Simulation summary

formula	symmetry	system	theory	remark	result	measured
AgInPdZn	F-43m, cubic	-	PBEsol	-	volume 16.3 Å³ per atom	-
Ru5Ta2W	Fmm2, orthorhombic	-	PBEsol	-	bulk modulus 292 GPa	-
Nb2S7SeTa2	P3m1, trigonal	-	HSE12	-	density of states within about 0.4 eV of the Fermi level 0.405 states/eV per atom	-
Cl6K2LaRb	R3, rhombohedral	uniaxially strained by +1.5% along [0001]	PBEsol	without LO-TO splitting	highest zone-center phonon frequency 242 cm⁻¹	-
Ag2CdGeS4	I-42m	+1% uniaxial strain along [100]	PBEsol	-	lowest optical phonon at the zone centre (negative if imaginary) 35.60 cm⁻¹	-
MoSi2-type AlAu2	-	uniaxially strained by +1.6% along [110]	PET-OMat-S (machine-learned potential)	-	volume 16.8 Å³ per atom	-
Ga2InAsSb2	Imm2	-	N12	-	volume 28.5 Å³ per atom	-
GeIrZr	P-6m2, hexagonal	-	HSE06	-	formation energy -0.97 eV per atom	-
NbTaAl2	Cmmm	-	SevenNet-0 (machine-learned potential)	-	formation energy -0.33 eV per atom	-
Cu3Se2	R32	-	HSE06	-	calculated band gap 0.00 eV	-
Rb2AuAs	Cmcm	-	r²SCAN+rVV10	-	formation energy -0.59 eV per atom	-
AgAuCdS4Si	I-4, tetragonal	-	HSE06	-	formation energy -0.47 eV per atom	-
Zn7P	Fm-3m	-	BLYP	-	density of states within about 0.2 eV of the Fermi level 0.347 states/eV per atom	-
Ta5V	P2/m, monoclinic	-	r²SCAN	-	volume 17.3 Å³ per atom	-
Al4Ba2Ga3InSr2	I4mm, tetragonal	-	HSE06	-	calculated band gap 0.00 eV	-
At2BaH2MgO2	Cm, monoclinic	-	PET-MAD-S 1.6+D3(BJ) (machine-learned potential)	doubtful: it relaxed to a cell whose proportions differ from the given one's by over 8%	shear modulus (Hill average) 6.79 GPa; Young's modulus (Hill average) 18.37 GPa; Poisson's ratio (Hill average) 0.353; longitudinal speed of sound in a polycrystal 2.350 km/s; transverse speed of sound in a polycrystal 1.121 km/s; elastic Debye temperature 130.8 K	-
SrCu2Te2	I4/mmm	-	PET-MAD-S 1.6 (machine-learned potential)	without LO-TO splitting	highest zone-center phonon frequency 144 cm⁻¹	-
Cd2MgO3	P-3m1, trigonal	ε_biax = -1.5% in the (0001) plane	PET-OMat-S (machine-learned potential)	-	mean lattice thermal conductivity at 300 K 5.366 W/(m K); lattice thermal conductivity across the c axis at 300 K 5.627 W/(m K); lattice thermal conductivity along the c axis at 300 K 4.843 W/(m K); mean lattice thermal conductivity at 300 K with a single isotope of each element 5.441 W/(m K)	-
WCo3	I4/mmm	-	r²SCAN	doubtful	volume 11.5 Å³ per atom	WCo3 (P63/mmc): volume 11.69 Å³/atom (diffraction)
ScPd4AlGa2	P4/mmm	-	rev-vdW-DF2	-	density of states within about 0.2 eV of the Fermi level 0.438 states/eV per atom	-
PtTe2	P-3m1	-	HISS	-	volume 25.8 Å³ per atom	volume 24.43 Å³/atom (diffraction)
F6FeLi	R-3, rhombohedral	[0001]–[11-20] shear strain: +5.4%	PBEsol+SOC	-	net magnetic moment 0.37 μB per atom	-
LiLuNiSn	F-43m, cubic	+2% biaxial strain parallel to (001), zero out-of-plane strain	PBEsol	-	energy relative to the unstrained cell 8.102 meV/atom; mean in-plane stress, positive in tension 4.046 GPa	-
AgMgRbTe2	I-4m2, tetragonal	uniaxially strained by -1% along [001]	SCAN	-	energy relative to the unstrained cell 0.369 meV/atom; uniaxial stress, positive in tension -0.324 GPa	-